DFT results

compound	space group	case	experimental value	functional	result
LiNbO3-type zinc metagermanate	-	-	-	r²SCAN+rVV10	volume 9.4 Å³ per atom
TaSbO$_4$	Pbcn, orthorhombic	-	TaSbO4 (Pna21): band gap 3.7 eV (powder, diffuse reflectance)	r²SCAN+rVV10	calculated least direct gap 2.64 eV
Ga$_8$Ta$_7$VF$_{48}$	P1, triclinic	-	-	r²SCAN	shear modulus 5 GPa; Young's modulus 13 GPa
chalcopyrite CdSnP2	I-42d	-	band gap 1.17 eV (chalcopyrite, 298 K, direct)	r²SCAN+rVV10	calculated least direct gap 0.81 eV
Al3BC	P63cm	(11-20) surface	-	r²SCAN	surface energy 1.69 J/m²
HfMn$_6$Sn$_6$	P6/mmm, hexagonal	-	-	r²SCAN	volume 18.6 Å³ per atom
BOYS (Sr$_3$Y(BO$_3$)$_3$)	R$\bar{3}$, rhombohedral	Mg interstitial defect	-	r²SCAN	voltage for one added Mg atom -1.73 V; volume that one added Mg atom takes up 25.8 Å³; change of the cell's net moment with one Mg atom added 0.00 μB
(10$\bar{1}$3)-oriented AuZn$_5$ surface	P$\bar{6}$2m, hexagonal	-	-	r²SCAN	work function 4.31 eV